DFT results

formula  symmetry  case  theory  remark  result  experiment
Cd2SnZnO4  Amm2  -  PBE+D3(BJ)  -  lowest zone-center optical phonon frequency (negative if imaginary) 47.41 cm⁻¹; mean clamped-ion dielectric constant 8.012; zero-frequency electronic refractive index (directional average) 2.831  -
BaSrNiAsO6  I-4m2  -  PBE  doubtful  density of states within about 0.4 eV of the Fermi energy 0.390 states/eV per atom  -
Ge4S3SeTe4  P3m1  with the lattice vectors of Sn4S3SeTe4  r2SCAN  doubtful: a control may not isolate what it is meant to, or may not be quite as described  density of states within about 0.4 eV of the Fermi energy 0.647 states/eV per atom  -
Ta2WMo2  C2/m  +1% biaxial strain in the (001) plane  EAM (force field)  -  volume per atom 16.7 Å3/atom  -
CuAu-ordered GaAlN2  -  uniaxially strained by -3% along [001]  GW (G0W0@PBE)  -  computed VBM–CBM gap 4.18 eV  -
HfPd2NiSi4  Pm  -  PET-OMat-S (machine-learned potential)  -  E_form -0.41 eV atom⁻¹  -
Sr2TiSnO6  I4/m  uniaxial [110] strain of +3%, laterally clamped  PBE  -  E_strained − E_unstrained 8.446 meV/atom; σ (uniaxial, tension positive) 6.986 GPa  -
RuTa3O8  Cmmm  -  SCAN  -  volume per atom 11.5 Å3/atom  -
Zr2NiAs2  P63/mmc  -  PBE  -  maximum atom-resolved spin moment 0.000 μ_B  -
Si3Ge5  P-43m  -  PET-OMAD-S (machine-learned potential)  -  bulk elastic modulus 72 GPa  -
Mo4SSe7  P3m1  +2% biaxial (0001) strain at constant perpendicular cell length  r2SCAN+D3(BJ)  -  mean NN distance 2.522 Å; min. Se–1NN distance 2.537 Å; longest Se–X distance (X = first-shell neighbor) 2.546 Å  -
SrGdCuO4  I4mm  -  LDA  -  density of states within about 0.2 eV of the Fermi energy 0.259 states/eV per atom; near-EF spin polarization -0.09 %; maximum atom-resolved spin moment 6.752 μ_B  -
rutile (TiO2)  -  -  r2SCAN  without LO-TO splitting  top zone-centre optical mode 811 cm⁻¹  highest zone-centre phonon 826 cm⁻¹ (rutile, Raman)
LiNbS3  R3c  -  HSE06  -  computed VBM–CBM gap 1.43 eV  -
CsCl-type LiAu  Pm-3m  -  PBEsol  -  density of states within about 0.2 eV of the Fermi energy 0.251 states/eV per atom; Fermi-surface average of vF 8.709 10⁵ m/s  -
Cu3In3N2Bi2  P4mm  -  PET-OMat-S (machine-learned potential)  -  volume per atom 19.8 Å3/atom  -